Simulation summary

[r2SCAN+D3(BJ)-ATM] CaAuBi in P63/mmc, #194: volume = 26.8 Å3/atom [measured: CaAuBi (F-43m): volume 26.80 Å³/atom (diffraction)]
[SOGGA11] V3Ir2 in P4/mmm, #123: density of states within about 0.2 eV of the Fermi energy = 1.045 states/eV per atom
[DFT-HSE06] BaPbHgO2I2 in Cm, #8: bulk modulus = 25 GPa
[DFT-r2SCAN] GdPdGe in P-62m, #189: net magnetic moment μ = 2.39 Bohr magnetons per atom
[DFT-r2SCAN] BaLaFeRuO6 in I-4, #82: density of states within about 0.2 eV of the Fermi energy = 0.220 states/eV per atom, spin polarisation near the Fermi level = -100 %, largest on-site spin moment = 3.929 μ_B
[DFT-r2SCAN] Ta3WO8 in I4/mmm: volume = 10.1 Å3/atom
[sX-LDA] Pt2In in I4/mmm, #139, at p = 15 GPa: computed band gap Eg = 0.00 eV
[LAK] Pb5Se3Te2 in C2/m, at 1.5 GPa: computed band gap Eg = 0.99 eV
[BEEF-vdW] La3BiSe2 in P-3m1, #164, (0001) biaxial strain, ε∥ = +1.5%, ε⊥ = 0: density of states within about 0.2 eV of the Fermi energy = 0.667 states/eV per atom, E_strain = 5.320 meV per atom, mean in-plane stress σ∥ (positive = tensile) = 1.759 GPa
[GW (G₀W₀@r2SCAN)] ordered CaSe0.8Te0.2 in I4/m, #87: computed lowest direct bandgap = 4.230 eV
[r2SCAN+D3(BJ)] C26H16Te2 in P2/c: E_form = 0.04 eV/atom
[DFT-PBEsol] Bi2S3 in P21/m: unit-cell edge length a = 7.225 angstrom, unit-cell parameter b = 3.998 angstrom, c lattice constant = 9.732 angstrom, mass density = 6.078 g cm⁻³, average nearest-neighbor distance ⟨dNN⟩ = 2.714 angstrom, lattice parameter β (conventional cell) = 91.83 ° [measured: Bi2S3 (bismuthinite, stibnite type, Pnma): density 6.8081 g/cm³ (299 K, X-ray diffraction)]
[WC] Cd2PbSe2Te in P3m1, #156, at the lattice parameters of Cd2HgSe2Te: computed band gap Eg = 0.67 eV
[rVV10] C6F6 in P21/c, #14 (remark: doubtful: two programs disagree under rVV10): computed band gap Eg = 3.00 eV [measured: C6F6 (fluorographene): optical gap 3.8 eV (298 K, sheets dispersed in acetone, band-to-band emission peak, photoluminescence)]
[MACE-MPA-0 (machine-learned potential)] ZnSiPAs in Cc, #9: lowest optical phonon frequency at Γ (imaginary shown as negative) = 90.04 cm-1
[DFT (LDA)] BaMg2Si2O7 in C2/c, #15: computed band gap Eg = 4.60 eV